spinel mercury chromite
functional: HSE06
largest site-resolved magnetic moment: 2.50 μ_B
μ_0M: 0.86 T
energetic preference for ferromagnetism over the lowest-lying alternative ordering: 0.0 meV per magnetic atom
observed: ordered moment = 1.74 μB (for Cr, assuming a single magnetic phase, at a low temperature, by neutron diffraction, on a polycrystal)

cubic niobium(IV) telluride (NbTe2) (space group Fd-3m)
functional: r2SCAN+rVV10
remark: the magnetic order is undecided
largest site-resolved magnetic moment: 0.07 μ_B
μ_0M: 0.01 T
abs((N_↑ − N_↓)/(N_↑ + N_↓)) at E_F: 3 %
energetic preference for ferromagnetism over the lowest-lying alternative ordering: 0.0 meV per magnetic atom

cubic LiPd7 (space group Fm-3m)
functional: r²SCAN
remark: the magnetic order is undecided
largest site-resolved magnetic moment: 0.25 μ_B
μ_0M: 0.16 T
abs((N_↑ − N_↓)/(N_↑ + N_↓)) at E_F: 22 %
energetic preference for ferromagnetism over the lowest-lying alternative ordering: 2 meV per magnetic atom

millerite-type nickel monoselenide
functional: r2SCAN+rVV10
remark: the magnetic order is undecided
largest site-resolved magnetic moment: 0.42 μ_B
μ_0M: 0.00 T
abs((N_↑ − N_↓)/(N_↑ + N_↓)) at E_F: 0.0 %
energetic preference for ferromagnetism over the lowest-lying alternative ordering: -3 meV per magnetic atom

Li3CrO2F2 (space group R-3m)
functional: r2SCAN+U
largest site-resolved magnetic moment: 2.40 μ_B
μ_0M: 0.00 T
energetic preference for ferromagnetism over the lowest-lying alternative ordering: -59 meV per magnetic atom

rhombohedral UScC2 (space group R-3m)
functional: r²SCAN
largest site-resolved magnetic moment: 0.82 μ_B
μ_0M: 0.00 T
abs((N_↑ − N_↓)/(N_↑ + N_↓)) at E_F: 0.0 %
energetic preference for ferromagnetism over the lowest-lying alternative ordering: -7.6 meV per magnetic atom

tetragonal CaLa2InH (space group P4/mmm)
functional: r²SCAN
largest site-resolved magnetic moment: 0.10 μ_B
μ_0M: 0.07 T
abs((N_↑ − N_↓)/(N_↑ + N_↓)) at E_F: 26 %

layered lithium chromite
functional: r2SCAN+U
largest site-resolved magnetic moment: 2.41 μ_B
μ_0M: 0.00 T
energetic preference for ferromagnetism over the lowest-lying alternative ordering: -45 meV per magnetic atom
observed: ordered moment = 2.68 μB (for Cr, neutron diffraction)

3R-niobium(IV) sulfide (space group R3m)
functional: r2SCAN+rVV10
largest site-resolved magnetic moment: 0.43 μ_B
μ_0M: 0.00 T
energetic preference for ferromagnetism over the lowest-lying alternative ordering: -9 meV per magnetic atom

LiNi2FeO4 (space group I4/mmm)
functional: r2SCANh
largest site-resolved magnetic moment: 3.95 μ_B
μ_0M: 0.00 T
energetic preference for ferromagnetism over the lowest-lying alternative ordering: -133 meV per magnetic atom

β-manganese monoselenide
functional: HSE06
largest site-resolved magnetic moment: 4.40 μ_B
μ_0M: 0.00 T
energetic preference for ferromagnetism over the lowest-lying alternative ordering: -83 meV per magnetic atom

MnGeAs2 (space group I-42d)
functional: r²SCAN
largest site-resolved magnetic moment: 4.09 μ_B
μ_0M: 0.00 T
energetic preference for ferromagnetism over the lowest-lying alternative ordering: -127 meV per magnetic atom

rhombohedral NiAlF6 (space group R-3)
functional: r2SCAN+U
largest site-resolved magnetic moment: 2.27 μ_B
μ_0M: 0.00 T
energetic preference for ferromagnetism over the lowest-lying alternative ordering: -3 meV per magnetic atom

orthorhombic nickel(II) selenate (NiSeO4) (space group Cmcm)
functional: r2SCAN+rVV10
largest site-resolved magnetic moment: 1.65 μ_B
μ_0M: 0.00 T
energetic preference for ferromagnetism over the lowest-lying alternative ordering: -22 meV per magnetic atom

hexagonal AgZrS2 (space group P6_3/mmc)
functional: r²SCAN
largest site-resolved magnetic moment: 0.40 μ_B
μ_0M: 0.00 T
energetic preference for ferromagnetism over the lowest-lying alternative ordering: -14.9 meV per magnetic atom

CaGdFeH6 (space group F-43m)
functional: r²SCAN
remark: the magnetic order is undecided
largest site-resolved magnetic moment: 6.99 μ_B
μ_0M: 1.10 T
abs((N_↑ − N_↓)/(N_↑ + N_↓)) at E_F: 100 %
energetic preference for ferromagnetism over the lowest-lying alternative ordering: 3 meV per magnetic atom